Crystal, Space group, Case, Functional, Remark, Result, measured
SrAu₂Ge₂(110), P4/nmm, 6.7-Å-thick slab, PET-OMat-S (machine-learned potential), -, surface energy 0.67 J/m2, -
IrIn₃, Pnma, -, GGA-PBEsol, -, lattice constant a 7.452 Å; lattice constant b 8.308 Å; lattice constant c 5.304 Å; density 10.86 g/cm³; mean distance to the nearest neighbour 2.743 Å; shortest distance between two atoms 2.741 Å, "a = 7.456, b = 8.314, c = 5.313 Å (single crystal, 295 K, single-crystal X-ray diffraction, on the paper's own axes)"
BaCaAg2Zn2, C2/m, "Sr substituting for Ca, 1 in 4", r2SCAN meta-GGA, -, density of states within about 0.4 eV of the Fermi level 0.648 states/eV per atom, -
MnCoFe₆Pt₂Ni₆, Cm, -, HSE06 hybrid DFT, doubtful: it includes the strain energy of another functional's geometry, formation energy -0.16 eV/atom, -
VSn₂Se₆, R3̄, "sheet, layer count 1", r2SCAN+D3(BJ), "doubtful: the cells may differ in a second way, such as a distortion that only some of them made, so their differences needn't come from the stated change", density of states within about 0.2 eV of the Fermi level 0.337 states/eV per atom, -
BaAgSn, P213, -, r2SCAN meta-GGA, -, density of states within about 0.4 eV of the Fermi level 0.536 states/eV per atom, -
Al2Se2Te, I41md, -, MS0, -, formation energy -0.83 eV/atom, -
SrAu2SnS4, I222, -, r2SCAN meta-GGA, -, mean electron effective mass 0.42 m_e, -
CuInAl4O8, F-43m, "neutral In-on-Al antisite, 56-atom cell, from the pure elements", HSE06 hybrid DFT, doubtful: it includes the strain energy of another functional's geometry, formation energy 4.60 eV, -
ordered Sn₀.₂₅Ge₀.₆₂₅Si₀.₁₂₅, Pmm2, -, PBEsol0, -, calculated widest gap near the Fermi level 0.697 eV; calculated gap between filled and empty levels 0.697 eV, -
InCrO₃(0001), R3̄, 9.4-Å-thick slab, r2SCAN meta-GGA, -, largest spin moment on one atom 2.579 μB, -
A15 niobium-germanium, -, "substitutional vanadium impurity at the Ge site, 1-in-8 replacement", GGA-PBEsol, -, density of states within about 0.4 eV of the Fermi level 0.996 states/eV per atom, -
strontium oxychloride, P6₃mc, -, r2SCAN+rVV10, -, calculated widest gap near the Fermi level 5.315 eV; calculated gap between filled and empty levels 5.315 eV, -
Zr₄NiGa, I422, -, HSEsol, -, density of states within about 0.4 eV of the Fermi level 0.842 states/eV per atom, -
Pd₄CuIn(010), C2/m, 7.6-Å-thick slab, r2SCAN meta-GGA, -, work function 4.74 eV, -
CaCoMnGe2, I-4m2, -, GGA-PBEsol, -, density of states within about 0.4 eV of the Fermi level 0.605 states/eV per atom; spin polarisation near the Fermi level -23.17 %; largest spin moment on one atom 2.399 μB, -